Calculated properties

We ran DFT (r2SCAN) on the neutral oxygen interstitial (O_i) in MgCd2S2Te (P3m1) (24 atoms per supercell, pure elements as reference) and found that its formation energy E_f is -0.75 eV.
When a neutral selenium-on-sulfur antisite defect (SeS) (site 2 of 3) in Cd6S5Se (C222) (24 atoms per supercell, pure elements as reference) is calculated with DFT (r2SCAN), the formation energy E_f is 0.15 eV.
When an iron-for-ruthenium substitution (FeRu) in NaRuF6 (R-3) (1 out of 4) is calculated with DFT-PBEsol (remark: doubtful), the cell parameter a is 5.575 Å and the cell parameter along the c axis is 14.43 Å.
We ran DFT-PBEsol on a silicon-for-gallium substitution (SiGa) in Sr3TaGa2O9 (P-3m1) (1 out of 4) and found that its electronic density of states near the Fermi level (within about 0.4 eV) is 0.319 states/eV per atom.
When Lu substituting for Ba in Ba2BiTaO6 (C2/m) (1 in 6) is calculated with AM05 (remark: doubtful: it includes the strain energy of another functional's geometry), the energy of substitution is 0.54 eV.
We ran DFT-PBEsol on a gold-for-silver substitution (AuAg) in HfPd6Ag (P4/mmm) (1 out of 4) and found that its electronic density of states near the Fermi level (within about 0.4 eV) is 0.803 states/eV per atom.
We ran optB88-vdW on the (0001) surface of Sc4HfAl2 (R-3m) (14.5 Å film) and found that its E_vac − EF is 2.88 eV.
When a neutral gallium vacancy (VGa) (next to 3 Ru and 6 Sc) in ScRuGa (P-62m) (27 atoms per supercell, pure elements as reference) is calculated with DFT-PBEsol, the formation energy E_f is 2.19 eV.
We ran DFT (LDA) on the (10-10) surface of CuIn6Sb2 (P-62m) (20.4 Å film) (remark: doubtful) and found that its electronic density of states near the Fermi level (within about 0.2 eV) is 0.433 states/eV per atom.
We ran DFT (r2SCAN) on Rb2VCl4Br2 (I4/mmm) and found that its ΔHf is -1.77 eV/atom.
We ran hybrid DFT (HSE06) on a 2D form of GeI2 (germanium diiodide) (P6_3mc) (4 ML) and found that its theoretical minimum direct band gap is 2.705 eV and its reciprocal of the direction-averaged inverse hole effective mass is 1.254 m₀. Experimentally, bulk GeI2 (P-3m1) has a band gap of 2.59 eV (optical measurement).
We ran DFT (LDA) on a 2D form of SrH2S2 (P-3m1) (4 ML) (remark: doubtful) and found that its electron effective mass m* is 0.34 m₀.
When a lead-for-aluminum substitution (PbAl) (next to 3 Ag, 6 Al and 3 Cu) in Ag2CuAl4 (R3m) (1 out of 16) is calculated with MACE-MPA-0 (machine-learned potential), the energy of substitution is 1.25 eV.
When a neutral cobalt vacancy (VCo) in Ca3CoMnO6 (R-3c) (44-atom supercell) is calculated with BEEF-vdW, the net spin magnetisation per cell is 23 Bohr magnetons and the highest spin moment of any atom is 2.743 Bohr magnetons.
We ran DFT-PBEsol on a SrSnTeO6(11-20) slab (P312) (film 8.0 angstroms in thickness) and found that its E_vac − E_VBM is 6.80 eV.
When a SrAl2Ge2O8(11-20) slab (P-3) (film 8.0 angstroms in thickness) is calculated with DFT (r2SCAN), the E_vac − E_VBM is 5.91 eV.
We ran HISS on MgTi4O8 (F-43m) and found that its theoretical band gap Eg is 0.00 eV.
When a B2CS(110) slab (I-42d) (film 5.8 angstroms in thickness) is calculated with DFT (LDA), the EA is 4.52 eV.
We ran hybrid DFT (HSE06) on MgPd2Cu (P4/mmm) and found that its electronic density of states near the Fermi level (within about 0.4 eV) is 0.177 states/eV per atom.
When a neutral niobium vacancy (VNb) in NbMo6 (R-3) (35-atom supercell) is calculated with DFT (r2SCAN), the electronic density of states near the Fermi level (within about 0.4 eV) is 0.595 states/eV per atom.
When a neutral Ta vacancy (6-fold site) in Ta3Si2 (P4/mbm) (30-atom cell) is calculated with AM05, the electronic density of states near the Fermi level (within about 0.4 eV) is 0.431 states/eV per atom.
When an IrAsTe(001) slab (P2_1/c) (film 12.4 angstroms in thickness) is calculated with HISS+SOC (remark: doubtful: it includes the strain energy of another functional's geometry), the specific surface energy is 1.11 J m-2.
When a bromine-for-tellurium substitution (BrTe) in MgTe (magnesium telluride) (F-43m) (1 out of 27) is calculated with DFT (r2SCAN), the cell parameter a is 6.459 Å, the ⟨dNN⟩ (dopant site, 4-fold coordination) is 2.864 Å and the atomic volume change ΔΩ/Ω0 is -0.324 %.
We ran hybrid DFT (HSE06) on BiTaO4 (bismuth tantalate) (Cm) and found that its theoretical band gap Eg is 4.24 eV. Experimentally, BiTaO4 (P-1) has a band gap of 2.77 eV (powder, UV-visible diffuse reflectance).
When the (110) surface of HgZnSe2 (I-42d) (8.3 Å film) is calculated with DFT (r2SCAN), the EA is 4.34 eV.
We ran r²SCAN+rVV10 on a 2D form of VSe2 (vanadium diselenide) (P-6m2) (4 ML) and found that its net spin moment is 0.33 μB/atom.
We ran HSE12 on a (010)-oriented film of SrSn2Se3 (slab thickness of about 11 Å, indexed in the ordered cell, Se atoms nearest the surface replaced with Te) and found that its theoretical minimum direct band gap is 1.439 eV.
We ran LC-ωPBE on a neutral H vacancy (6-fold site) in Rb3PtH5 (P4/mbm) (36-atom cell) and found that its theoretical E_gap (HOMO-LUMO) is 5.025 eV, its net spin magnetisation per cell is 1 Bohr magnetons and its highest spin moment of any atom is 0.020 Bohr magnetons.
We ran r²SCAN+SOC on the (100) surface of TiNb7 (I4/mmm) (11.5 Å film) and found that its theoretical band gap Eg is 0.00 eV. In the lab, bulk Nb0.875Ti0.125 (alloy, Im-3m) shows a band gap of 0 eV (a metal, no gap).
We ran hybrid DFT (HSE06) on a neutral La-on-Mg antisite in Mg2LaPt2 (P4/mmm) (30-atom cell) and found that its electronic density of states near the Fermi level (within about 0.4 eV) is 0.472 states/eV per atom.
When the (10-11) surface of Sn2Se3 (R-3c) (8.7 Å film) is calculated with DFT (r2SCAN), the specific surface energy is 0.27 J m-2.
We ran DFT-PBEsol on a LaPdGeP(100) slab (P4/nmm) (film 10.4 angstroms in thickness) and found that its specific surface energy is 1.26 J m-2.